First-principles data

tetragonal ordered PdAl0.5Ga0.5 (P4/mmm), superlattice with 2/2 periodicity | r2SCAN | calculated bandgap energy: 0.0 eV
beta-cristobalite-type germanium oxide (I-42d) | r²SCANh | calculated bandgap energy: 5.5 eV; vs expt.: GeO2 (rutile, P42/mnm): band gap 4.68 eV (10 K, optical absorption)
cubic Zn2C (Fm-3m) | HSE06 | calculated bandgap energy: 0.7 eV
rhombohedral FeMoV3Ti3 (R3), superlattice with 1/1 periodicity | HSE06 | calculated bandgap energy: 0.0 eV
trigonal BiInTeSe (P3m1), superlattice with 3/3 periodicity | HSE06 (remark: doubtful: the gap is so narrow that the bands may be crossed or inverted) | calculated bandgap energy: 0.1 eV
rhombohedral NaSbSe2 (R-3m) | M06-SX | calculated bandgap energy: 1.4 eV; vs expt.: NaSbSe2 (Fm-3m): band gap 1.3 eV (298 K, approximate)
monoclinic GaInK2S4 (C2), superlattice with 1/1 periodicity | r2SCAN | calculated bandgap energy: 3.2 eV
BaAg2Sb2 (I4/mmm) | HSE06 | calculated bandgap energy: 0.0 eV